Calculated properties

compound	space group	case	experiment	functional	average volume per atom [Å3/atom]
Zn6SeS2Te3	P31m	-	-	DFT (PBE)	25.2
21R-silicon carbide	-	-	SiC (P3m1): volume = 10.33 Å³/atom (diffraction)	AM05	10.4
phosphorus trichloride	R-3	under 1 GPa	-	PET-OMAD-S+D3(BJ) (machine-learned potential)	24.2
Li2CuIn	Fm-3m	-	-	DFT (PBEsol)	14.8
HfZrTa2Si4	Pmm2	-	-	r2SCAN meta-GGA	16.9
GeSi6	R3m	-1% equibiaxial strain in (0001)	-	DFT (PBEsol)	20.1
TaSi2C3	P3m1	-	-	PET-OMat-S (machine-learned potential)	11.7
Fe9PtNi2	P4/mmm	-	-	DFT (PBEsol)	11.6
KGaGeO4	P63	-	-	DFT-LDA	15.0
IrNiGeSi	Pmc21	-	-	DFT (PBEsol)	13.7
TaW4C5	P-6m2	+4.5% equibiaxial strain in (0001)	-	DFT (PBEsol)	11.3
Hg2AsI	R3m	+1.6% equibiaxial strain in (0001)	-	DFT (PBEsol)	34.2
cinnabar HgTe	P3121	-	HgTe (F-43m): volume = 33.50 Å³/atom (diffraction)	PW91	29.9
Ge2Ga2Te5	P-3m1	-	-	rVV10	28.6
Nb6InSi	Pm-3	-	-	MACE-MPA-0 (machine-learned potential)	17.9
bcc Fe	Im-3m	at 2 GPa	Fe (Im-3m) at ambient pressure: volume = 11.64 Å³/atom (10 K, diffraction)	DFT (PBE)	11.3